Calculated properties

PBE+D3(BJ) run on ordered In0.5Ga0.5Te (R3m, No. 160) (remark: without LO-TO splitting) finished: highest Γ-point phonon frequency = 240 1/cm
DFT (PBEsol) run on ordered Zr0.5Ti0.5O2 (Cmmm, No. 65) finished: calculated minimum direct band gap = 2.180 eV; vs lab value: Zr0.5Ti0.5O2 (alloy, Pbcn): band gap 3.65 eV (diffuse reflectance at room temperature)
DFT (PBE) run on titanium tantalum niobium carbide TiTa2NbC4 (Cm, No. 8), +3% biaxial strain in the (010) plane, other dimensions held finished: average DOS within approximately ±0.2 eV of the Fermi level = 0.335 states/eV per atom, strain energy = 42.61 meV/atom, ⟨σ∥⟩ (tension positive) = 19.22 GPa
LAK run on Si2CGe (P3m1, No. 156), -3.6% uniaxial strain along [0001], other dimensions held finished: average DOS within approximately ±0.2 eV of the Fermi level = 0.111 states/eV per atom, strain energy = 22.19 meV/atom, uniaxial stress (tension positive) = -12.94 GPa